First-principles data

formula & space group & system & theory & remark & result & experiment \\
\hline
Li2Be2CS & P4mm & - & RPBE & - & mean electronic relative permittivity 6.902 & - \\
4H-SiC & P63mc & - & AM05 & - & mean electronic relative permittivity 7.186 & electronic permittivity = 6.78 (4H, along c) \\
GaP & #166 & +1.5% biaxial strain parallel to (0001) & GGA-PBEsol & doubtful & mean electronic relative permittivity 12.79; long-wavelength refractive index (mean over directions) 3.576 & unstrained GaP (F-43m): refractive index = 3.3 (at 1-2 THz); unstrained GaP (cubic, F-43m): electronic permittivity = 9.11 \\
rhombohedral BaO3Ti & - & +1% axial strain in the [0001] direction & GGA-PBE & - & mean electronic relative permittivity 5.424; long-wavelength refractive index (mean over directions) 2.329; birefringence (extraordinary less ordinary index) -0.152 & BaO3Ti (phase not stated): size of the birefringence = 0.061 (single crystal, at 546 nm, melt-grown, ferroelectric phase); unstrained BaO3Ti (P4mm): electronic permittivity = 5.76 (approximate, square of visible refractive index 2.4), refractive index = 2.4 (average index) \\
RuAsP & Pmn21 & - & GGA-PBE & doubtful & mean electronic relative permittivity 21.68; long-wavelength refractive index (mean over directions) 4.656 & - \\
Mg5ZnSe6 & Cmmm & - & GGA-PBEsol & doubtful & mean electronic relative permittivity 7.848; long-wavelength refractive index (mean over directions) 2.801 & - \\
6H-SZn & #186 & - & r2SCAN+D3(BJ)-ATM & - & mean electronic relative permittivity 5.420 & SZn (phase not stated): electronic permittivity = 5.17 \\
TiSiO4 & Cmmm & -1.5% biaxial strain in the (010) plane & GGA-PBEsol & doubtful & mean electronic relative permittivity 5.704 & - \\
MgO5Zn4 & #12 & - & r2SCAN+D4 & - & mean electronic relative permittivity 4.343; long-wavelength refractive index (mean over directions) 2.084 & - \\
defect chalcopyrite CdIn2Te4 & - & +0.8% axial strain in the [001] direction & GGA-PBEsol & doubtful & mean electronic relative permittivity 10.43; long-wavelength refractive index (mean over directions) 3.230 & - \\
K2AuAs & Cmcm & -1% biaxial strain in the (001) plane & GGA-PBEsol & doubtful & mean electronic relative permittivity 7.513; long-wavelength refractive index (mean over directions) 2.741 & - \\
InN3Sc2 & #164 & +1% biaxial strain parallel to (10-10) & r2SCAN+D3(BJ) & - & mean electronic relative permittivity 8.531; long-wavelength refractive index (mean over directions) 2.921 & - \\
In2Te5 & #87 & - & GGA-PBEsol & doubtful & mean electronic relative permittivity 16.25; long-wavelength refractive index (mean over directions) 4.031 & - \\
AgCl & #216 & +2% axial strain in the [110] direction & GGA-PBE & doubtful & mean electronic relative permittivity 3.762; long-wavelength refractive index (mean over directions) 1.940 & unstrained AgCl (Fm-3m): refractive index = 2.071 (at 589.3 nm); unstrained AgCl (NaCl type, Fm-3m): electronic permittivity = 4.01 \\
O4SiSn & #65 & +1.6% biaxial strain parallel to (100) & r2SCAN+D3(BJ) & - & mean electronic relative permittivity 3.970 & - \\
Cl2CuLi & #166 & - & GGA-PBE & - & mean electronic relative permittivity 4.072; long-wavelength refractive index (mean over directions) 2.018 & - \\
stishovite (O2Si) & - & strained +2.25% in shear between [110] and [001] & LDA & - & mean electronic relative permittivity 3.472 & unstrained O2Si (amorphous): electronic permittivity = 2.13 (293 K, square of refractive index) \\
alpha-Li3N & - & (10-10) in-plane biaxial strain of +3%, no out-of-plane cell relaxation & GGA-PBEsol & doubtful & mean electronic relative permittivity 6.057 & - \\
Mg2CdZnO4 & P3m1 & at 1.5 GPa & LDA & doubtful & mean electronic relative permittivity 4.212 & - \\
ZnTe & F-43m & - & GGA-PBEsol & doubtful & mean electronic relative permittivity 9.059 & electronic permittivity = 7.4 \\
AlGa3InP5 & #160 & (0001) in-plane biaxial strain of +2.25%, no out-of-plane cell relaxation & GGA-PBEsol & doubtful & mean electronic relative permittivity 10.63; long-wavelength refractive index (mean over directions) 3.261 & - \\
Cd2S2SeZn & #44 & -2.4% biaxial strain parallel to (010) & GGA-PBE & doubtful & mean electronic relative permittivity 6.738; long-wavelength refractive index (mean over directions) 2.596 & - \\
monoclinic HfO2 & - & - & GGA-PBEsol & - & mean electronic relative permittivity 4.892; long-wavelength refractive index (mean over directions) 2.212 & HfO2 (monoclinic, P21/c): refractive index = 2.01 (film, at 550 nm, spectroscopic ellipsometry); HfO2 (phase not stated): electronic permittivity = 4 (from refractive index squared) \\
AlNbO4 & #115 & - & LDA & - & mean electronic relative permittivity 6.082 & - \\